Calculated properties

Compound; Symmetry; Case; Method; Remark; Atomic volume [Å³ per atom]; observed
orthorhombic V₅Ru; Cmmm; +0.75% isotropic strain within the (100) plane; PET-OMAD-S (machine-learned potential); -; 13.0; -
LaY3GePTe2; Pm; -; PET-OMat-S (machine-learned potential); -; 28.0; -
trigonal CoCuW₂P₄; P3̄m1; -; HISS+SOC; -; 13.6; -
orthorhombic NbV₂C; Cmcm; -; HSE06 hybrid DFT; -; 11.7; -
trigonal CrTiSi₃C₅; P3m1; +0.5% isotropic strain within the (0001) plane; r2SCANh; -; 11.1; -
Ca2MgPd2; Immm; +0.8% biaxial strain in the (001) plane; r2SCAN meta-GGA; -; 22.8; -
Li4NCl; R-3m; -; rev-vdW-DF2; -; 12.9; -
A15 Ti₃Pt; -; pressure: 3 GPa; MEAM (force field); -; 16.2; Ti3Pt (Pm-3n) at ambient pressure: volume 15.91 Å³/atom (diffraction)
trigonal K₂AgRhH₆; P3̄m1; -; WC; -; 14.7; -
tetragonal RbNaMgCl₄; I4mm; -; DFT (PBEsol); -; 26.3; -
cubic Zn₃GeN; Pm3̄m; -; N12; -; 14.0; -
tetragonal CrPt; P4/mmm; -; DFT-LDA; "not the ground state; doubtful"; 12.9; -
rhombohedral MoNi₂Si₃; R3m; -; DFT-LDA; -; 13.3; -
trigonal ZrCo₂P₂; P3̄m1; -; DFT-LDA; -; 13.5; -
tetragonal B₂NP; P4̄m2; pressure: 8 GPa; HSE06 hybrid DFT; -; 8.3; -
Li2O; Fm-3m; +2.4% uniaxial strain along [110]; MS-PBEl; -; 8.2; unstrained Li2O (Fm-3m): volume 8.26 Å³/atom (diffraction)
Sc6TaSbO2; Fm-3m; -; HSE12s; -; 17.5; -
ZnSiAsP; I212121; -; MACE-MPA-0 (machine-learned potential); -; 20.9; -
trigonal CsPbSbBr₆; P312; -; MACE-MPA-0 (machine-learned potential); -; 47.1; -
tetragonal MnAl₂Te₄; I4̄2m; -; DFT-LDA; -; 29.6; -
ZrO2; P42/nmc; +1% uniaxial strain along [100]; rigid-ion Morse (force field); -; 11.0; unstrained ZrO2 (P42/nmc): volume 11.13 Å³/atom (diffraction)
triclinic Cs₂Na₂HfSe₃S; P1; -; PET-OMAD-S (machine-learned potential); -; 36.9; -
tetragonal SrAgSCl; P4/nmm; under uniaxial strain of -1.2% in the [001] direction; r2SCAN+D3(BJ)-ATM; -; 22.6; -
nine-layer rhombohedral barium ruthenium trioxide; -; under uniaxial strain of -2.4% in the [112̄0] direction; r2SCAN meta-GGA; -; 13.6; unstrained BaRuO3 (R-3m): volume 13.78 Å³/atom (diffraction)